Computed values

Cd4SSe3 in Cm | MACE-MPA-0 (machine-learned potential) | min. optical phonon freq. at Γ (imag. as negative) 34.92 cm⁻¹
InAlN2 in R3m, biaxial ε_∥ = -0.8%, (10-10) plane | HSE06 | calculated minimum direct band gap 1.980 eV [experiment: Al0.5In0.5N (alloy, wurtzite, P63mc): optical gap 2.56 eV (film, sputtered on sapphire, degenerate n-type 10^20-10^21 cm-3, Burstein-Moss shifted)]
Sn6Se2TeS3 in C2 | r2SCAN (remark: doubtful: the cells may differ in a second way, such as a distortion that only some of them made, so their differences needn't come from the stated change) | volume 27.5 Å³ per atom
delafossite silver aluminate in R-3m | GW (G0W0@HSE06) | calculated VBM–CBM gap 3.34 eV [experiment: band gap 3.2 eV (3-layer polytype, powder, diffuse reflectance)]
B19 TiPt in Pmma, uniaxial strain ε = +4.5% along [001] | MEAM (force field) | volume 16.0 Å³ per atom [experiment: unstrained TiPt (Pm-3m): volume 16.26 Å³/atom (diffraction)]
K2NaOBr in P4/mmm | PBEsol | lattice parameter a 5.272 Å | lattice parameter c 4.455 Å | calculated density 2.643 g/cm^3 | mean nearest-neighbour (NN) spacing 2.636 Å
BaSrAl2Ga2O8 in P-3, +1% biaxial strain in the (0001) plane | WC | volume 14.3 Å³ per atom
Ga5PSb4 in Imm2 | PET-MAD-S 1.6 (machine-learned potential) | K_0 53 GPa
Cd2Cu5O7 in R3m | MACE-MPA-0 (machine-learned potential) | stiffness matrix element C44 7.52 GPa | Poisson's ratio (Voigt–Reuss–Hill average) 0.439 | polycrystalline longitudinal sound velocity 4.692 km s⁻¹ | transverse wave speed c_T in a polycrystalline solid 1.549 km s⁻¹ | θ_D from elastic constants 223.4 K
TaTi2AlB8 in P6/mmm | AM05 | density of states within about 0.4 eV of the Fermi energy 0.205 states/eV per atom
calcite-type gallium borate in R-3c, uniaxial strain ε = +0.8% along [0001] | PET-MAD-S 1.6 (machine-learned potential) | volume 8.6 Å³ per atom [experiment: unstrained GaBO3 (R-3c): volume 8.53 Å³/atom (100 K, diffraction)]
InGa4As2Sb3 in Imm2, +2% biaxial strain in the (001) plane | HSE06 | volume 28.2 Å³ per atom
Ta2W3Ni in R-3m | PBEsol | basal-plane resistivity scaling figure of merit (ρ_0λ) 9.726 10⁻¹⁶ Ω m² | bulk resistivity × MFP, c direction 11.46 10⁻¹⁶ Ω m² | Poisson's ratio (Voigt–Reuss–Hill average) 0.357 | polycrystalline longitudinal sound velocity 4.691 km s⁻¹ | transverse wave speed c_T in a polycrystalline solid 2.210 km s⁻¹ | θ_D from elastic constants 294.8 K
Ti5Ga in Cmmm | HSE06 | density of states within about 0.4 eV of the Fermi energy 0.840 states/eV per atom
SrNiCuAl in R3m | PET-OMat-S (machine-learned potential) | G_VRH 27.22 GPa | modulus of elasticity (Hill average) 70.83 GPa | stiffness matrix element C11 131.7 GPa | stiffness matrix element C12 54.45 GPa | stiffness matrix element C13 23.67 GPa | stiffness matrix element C33 87.88 GPa
LaIn2Al in P4/mmm | r2SCAN | calculated density 6.450 g/cm^3 | mean nearest-neighbour (NN) spacing 3.281 Å | lattice parameter a 4.641 Å | lattice parameter c 4.728 Å | mean distance d_avg of the 12 nearest atoms from the La site 3.302 Å
NbHfCN in R3m | HSE06 | min. optical phonon freq. at Γ (imag. as negative) 138.5 cm⁻¹
Cu2CdSnTe4 in I-42m, uniaxial strain ε = -0.8% along [001] | PBEsol | calculated VBM–CBM gap 0.00 eV
Cs4Ca2MgZnAs4 in I-42m | LDA (remark: doubtful: it includes the strain energy of another functional's geometry) | formation energy -0.73 eV atom⁻¹
vanadium diselenide (VSe2) in R3m, under an applied pressure of 2 GPa | PBEsol+DMFT | calculated VBM–CBM gap 0.00 eV
HfTaSi2C4 in P3m1 | SevenNet-0 (machine-learned potential) | G_VRH 66.94 GPa | modulus of elasticity (Hill average) 182.2 GPa | stiffness matrix element C11 321.3 GPa | stiffness matrix element C12 157.7 GPa | stiffness matrix element C13 156.8 GPa | stiffness matrix element C33 381.9 GPa
Zr4Fe2Pd2Bi3Sb in C2 | PET-OMat-S (machine-learned potential) | min. optical phonon freq. at Γ (imag. as negative) 77.85 cm⁻¹
TiNbZn2 in P4/mmm, uniaxial strain ε = -1% along [100] | PET-MAD-S 1.6 (machine-learned potential) (remark: without LO-TO splitting) | top zone-centre optical mode 296 cm⁻¹
MgHf2Ir3 in P4/mmm, at the lattice parameters of MgNb2Ir3 | HSE06 | density of states within about 0.2 eV of the Fermi energy 0.340 states/eV per atom